| Crystal | Symmetry | System | Functional | Remark | Result | observed |
|---|---|---|---|---|---|---|
| monoclinic ordered Zr$_{0.5}$Ti$_{0.5}$Te$_{2}$ | P2/m, no. 10 | biaxially strained by +1.2% in the (100) plane | r2SCAN+D3(BJ) | - | energy relative to the unstrained cell 2.365 meV/atom; mean in-plane stress, positive in tension 1.144 GPa | - |
| In3Al2PSb4 | C2 | +3% biaxial strain in the (001) plane | r²SCAN | - | volume 31.6 Å³/atom | - |
| cubic MnRhCoGe | F$\bar{4}$3m, no. 216 | under uniaxial strain of -2% in the [111] direction | GGA-PBEsol | - | lattice constant a 5.832 Å; density 9.695 g/cm³; mean distance to the nearest neighbour 2.473 Å; shortest distance from Ge to its first shell of neighbours 2.462 Å; longest distance from Ge to its first shell of neighbours 2.546 Å; mean transverse strain 0.574 % | MnRhCoGe (LiMgPdSn-type (Y-type) cubic Heusler, F-43m): a = 5.89 Å (300 K, powder XRD) |
| tetragonal Zn$_{3}$Lu$_{4}$Ga | P4/mmm, no. 123 | - | GGA-PBEsol | - | reflectance at 589 nm 57.33 %; refractive index at 589 nm 3.062; extinction coefficient at 589 nm 3.494; refractive index at 193 nm 1.539; extinction coefficient at 193 nm 1.705 | - |
| Heusler TiRu2Ga | Fm-3m | - | PET-OMat-S (machine-learned potential) | - | shear modulus (Hill average) 82.56 GPa; Young's modulus (Hill average) 218.5 GPa; elastic constant C11 300.1 GPa; elastic constant C12 159.7 GPa; elastic constant C44 91.99 GPa; Poisson's ratio (Hill average) 0.324 | - |
| tetragonal Mn₂AgSnS₄ | I4̄ | - | r²SCAN | - | calculated band gap 0.00 eV | - |
| hexagonal VPb$_{2}$ | P6$_{2}$22, no. 180 | - | MACE-MPA-0 (machine-learned potential) | not the ground state; doubtful: it relaxed to a cell whose proportions differ from the given one's by over 8% | formation energy 0.54 eV/atom | - |
| Y3GaO6 | Cmc21 | +2% biaxial strain in the (001) plane | mBJ | - | calculated band gap 5.71 eV | unstrained Y3GaO6 (Cmc21): band gap 5.49 eV (powder, UV-visible absorption) |
| monoclinic C$_{8}$H$_{10}$Se$_{4}$ | P2$_{1}$, no. 4 | - | LDA | - | hole mass (harmonic mean over directions) 1.718 m_e | - |
| orthorhombic ScAl$_{2}$N$_{3}$ | Amm2, no. 38 | - | vdW-DF | - | calculated band gap 2.14 eV | - |
| C18H12N4 | P-1 | +3% biaxial strain in the (001) plane | r2SCAN+D3(BJ) | - | volume 10.8 Å³/atom | unstrained C18H12N4 (P-1): volume 11.19 Å³/atom (295 K, diffraction) |
| trigonal VTi$_{2}$Si$_{2}$C$_{5}$ | P3m1, no. 156 | +3% equibiaxial strain in (11$\bar{2}$0), other strain components zero | GGA-PBEsol | - | net magnetic moment 0.05 μB/atom | - |
| alpha-trizinc diphosphide | P4$_{2}$/nmc, no. 137 | - | GGA-PBEsol | doubtful: the gap is so narrow that the bands may be inverted | mean electron effective mass 0.15 m_e | - |
| ZrTeSe4 | C2/m | +3% biaxial strain in the (100) plane | HSE06+D3 | - | calculated band gap 0.94 eV | - |
| triclinic Bi$_{2}$SO$_{5}$ | P1, no. 1 | - | HSE06+BSE | - | refractive index at 589 nm with excitons 2.433 | - |
| orthorhombic Au$_{4}$Ag$_{3}$ | Immm, no. 71 | - | SevenNet-l3i5 (machine-learned potential) | without LO-TO splitting | highest zone-center phonon frequency 142 cm-1 | - |